When a neutral Al vacancy (site 5 of 5) in In3Al5P6Sb2 (Cm) (48-atom cell, from the pure elements) is calculated with PET-OMAD-S (machine-learned potential), the formation energy is 4.49 eV. When a neutral missing Ni atom in AlBNi3Y (P6/mmm) (supercell of 36 atoms) is calculated with HSE, the density of states within about 0.4 eV of the Fermi level is 0.402 states/eV per atom. When a substitutional Cu impurity at the Mg site in Mg2PdZn5 (I4/mmm) (substituted fraction x = 1/8) is calculated with r²SCAN, the mean distance from the doped site to its 12 nearest neighbours is 2.698 Å and the change in volume per atom is -1.853 %. We ran GGA-PBEsol on cristobalite-type GeO2 (P4_12_12) and found that its volume is 14.9 Å³/atom. As measured, GeO2 (P42/mnm) has a volume of 9.23 Å³/atom (diffraction). When BFe2SiY(100) (I4mm) (7.4 Å slab) is calculated with HSE (remark: doubtful: it includes the strain energy of another functional's geometry), the surface energy is 1.87 J/m2. We ran HSE on the (010) surface of WSi2C3 (Imm2) (4.8 Å film) and found that its calculated band gap is 0.00 eV. When a neutral missing Se atom (site 2 of 2) in Ag2Cr2NiSe6 (C2/m) (supercell size: 33 atoms, reference: pure elements) is calculated with r²SCAN+rVV10 (remark: doubtful: it includes the strain energy of another functional's geometry), the formation energy is 2.04 eV. We ran PBEsol+DMFT on In substituting for V (site 1 of 2) in V4GaSiN2 (P-6m2) (1 in 16) and found that its largest lasting moment of a d shell in the paramagnet is 0.330 μB and its largest instantaneous moment of a d shell is 1.882 μB. When Cl3FK2V(010) (Immm) (9.8 Å slab) is calculated with LDA+U (remark: not the ground state), the largest spin moment on one atom is 2.815 μB. When Nb4SbSe8 (F-43m) is calculated with HSE, the density of states within about 0.4 eV of the Fermi level is 0.595 states/eV per atom. When a nanosheet of Se4Tl4Zr (C2/m) (2 ML) is calculated with DFT-LDA, the ionization energy is 4.66 eV. When PtRu4Sc5(101) (P4/mmm) (9.4 Å slab) is calculated with GGA-PBEsol, the work function is 3.53 eV.